Simulation summary

- Nd₅ZnSe₄ (I4/m): r2SCAN+rVV10 average volume per atom 27 Å^3/atom
- Cu₂BeSiTe₄ (I4̄): DFT-r2SCAN average volume per atom 25 Å^3/atom
- HoNiCu4 (P-6m2): DFT-r2SCAN average volume per atom 14 Å^3/atom
- Cs₂LiNbS₄ (Fddd): r2SCAN+rVV10 average volume per atom 32 Å^3/atom; vs measured: Cs2LiNbS4 (P-1): volume 30.37 Å³/atom (diffraction)
- O3-NaTiO2 (R-3m): r2SCAN+U average volume per atom 11 Å^3/atom
- BaPd₂In₂ (P4/nmm): r2SCAN+rVV10 average volume per atom 24 Å^3/atom
- ScMgSn (I4/mmm): DFT-r2SCAN average volume per atom 23 Å^3/atom
- ordered Hf₀.₅Zr₄.₅In (P4/mmm): DFT-r2SCAN average volume per atom 23 Å^3/atom
- RuTaO4 (C2/m), no spin: DFT-r2SCAN average volume per atom 11 Å^3/atom
- Nb₂SnB (P6₃/mmc): r2SCAN+rVV10 average volume per atom 16 Å^3/atom
- lithium disilicate (Ccc2): DFT-r2SCAN average volume per atom 11 Å^3/atom; vs measured: volume 11.23 Å³/atom (293 K, diffraction)
- hafnium pentatelluride (Cmcm): vdW-DF3-opt2 average volume per atom 33 Å^3/atom; vs measured: volume 32.95 Å³/atom (diffraction)
- Sr₂MgGe₂N₂ (P2₁/m): DFT-r2SCAN average volume per atom 20 Å^3/atom
- InSbSe (Pm): r2SCAN+rVV10 average volume per atom 33 Å^3/atom
- La₆FeTl₂ (C2/m): r2SCAN+rVV10 average volume per atom 31 Å^3/atom
- CrAsSe3 (C2/m): r2SCAN+rVV10 average volume per atom 23 Å^3/atom
- Ba₈Bi₄H₂O (I4/mmm): DFT-HSE06 average volume per atom 35 Å^3/atom
- BaTi₂Nb₂O₆ (P4/mmm): DFT-HSE06 average volume per atom 12 Å^3/atom
- Ag₇Cd (Fm3̄m): DFT-r2SCAN average volume per atom 18 Å^3/atom
- lithium yttrium tungstate (P2/c): DFT-r2SCAN average volume per atom 12 Å^3/atom
- tetragonal sodium tantalate: DFT-HSE06 average volume per atom 12 Å^3/atom; vs measured: NaTaO3 (Pnma): volume 11.74 Å³/atom (diffraction)
- TbAgSb₂ (P4/nmm): DFT-r2SCAN average volume per atom 25 Å^3/atom
- HoFe3B2 (P6/mmm): r2SCAN+rVV10 average volume per atom 12 Å^3/atom
- Y₂BeAlBO₇ (P2₁): DFT-r2SCAN average volume per atom 10 Å^3/atom